DFT results

r²SCAN predicts that BaSi(BO3)2 (R-3) has a magnetic moment of 0.00 μB per atom.
r2SCAN+rVV10 gives tetragonal Cs2NaMn3P3 (P4/nmm) a magnetic moment of 0.00 μB per atom.
GGA-PBE predicts that hexagonal Ta3V2Si3C (P63/mcm) has a magnetic moment of 0.00 μB per atom.
r²SCAN predicts that monoclinic LaYBeO4 (P21/c) has a magnetic moment of 0.00 μB per atom.
r2SCAN+rVV10 predicts that Na5Te3 (Fmmm) has a magnetic moment of 0.00 μB per atom.
r2SCAN+U gives RbCo2F6 (F-43m) a magnetic moment of 0.11 μB per atom.
r2SCAN+D3 gives tetragonal LaVO4 (I41/amd) a magnetic moment of 0.00 μB per atom.
r²SCAN predicts that tetragonal Sr2CoFeO6 (P4/mmm) has a magnetic moment of 0.64 μB per atom. Experimentally, SrFe0.5Co0.5O3 (alloy, Pm-3m) has a saturation moment per atom of 0.6 μB.
r²SCAN gives CuB2AsS2 (I-4m2) a magnetic moment of 0.00 μB per atom.
HSEsol predicts that hexagonal Sr2Br3 (P63mc) has a magnetic moment of 0.00 μB per atom.
r²SCAN gives Sr2MgH2O2 (I4/mmm) a magnetic moment of 0.00 μB per atom.
r2SCAN+U predicts that MnSiO3 (C2/c) has a magnetic moment of 0.00 μB per atom.
r2SCAN+U+rVV10 gives tetragonal BaCrO2 (P4/mmm) a magnetic moment of 0.00 μB per atom.
r²SCAN predicts that cubic RbNiCrF6 (F-43m) has a magnetic moment of 0.56 μB per atom.
r2SCAN+rVV10 predicts that tetragonal RbCo2Sb2 (I4/mmm) has a magnetic moment of 0.00 μB per atom.
r²SCAN predicts that orthorhombic Re2IrGa (Cmcm) has a magnetic moment of 0.00 μB per atom.
GGA-PBE gives monoclinic NaS3 (C2/c) a magnetic moment of 0.00 μB per atom.
r2SCAN+rVV10 gives rhombohedral FeTiO2 (R-3m) a magnetic moment of 1.15 μB per atom.
r²SCAN gives orthorhombic DyAgSe2 (P212121) (remark: 4f moments left out) a magnetic moment of 0.00 μB per atom.
r²SCAN gives rhombohedral Lu6AgC2Bi (R-3m) a magnetic moment of 0.00 μB per atom.
r2SCAN+rVV10 gives orthorhombic ReCl4 (P21212) a magnetic moment of 0.00 μB per atom.
r²SCAN gives tetragonal EuRe4B4 (P42212) a magnetic moment of 0.73 μB per atom.
GGA-PBE predicts that triclinic MoNi9 (P-1) has a magnetic moment of 0.00 μB per atom.
r²SCAN gives monoclinic K2BaFeS4 (C2) a magnetic moment of 0.00 μB per atom.
HSEsol predicts that trigonal Cu2ZnS2 (P-3m1) has a magnetic moment of 0.00 μB per atom.
GGA-PBE predicts that rhombohedral IrF3 (R-3c) has a magnetic moment of 0.00 μB per atom.
r2SCAN+U gives monoclinic Y2MgVO6 (P21/c) a magnetic moment of 0.10 μB per atom.
r2SCAN+D4 predicts that triclinic NH4SF3 (P-1) has a magnetic moment of 0.00 μB per atom.
r2SCAN+U gives Li3Cr5O8 (Pm) a magnetic moment of 0.19 μB per atom.
r²SCAN gives orthorhombic BeClF (Pna21) a magnetic moment of 0.00 μB per atom.
GGA-PBE gives orthorhombic NbOsB (Pmma) a magnetic moment of 0.00 μB per atom.
r2SCAN+rVV10 predicts that Zn2Mn3CrO8 (C2/m) has a magnetic moment of 0.50 μB per atom.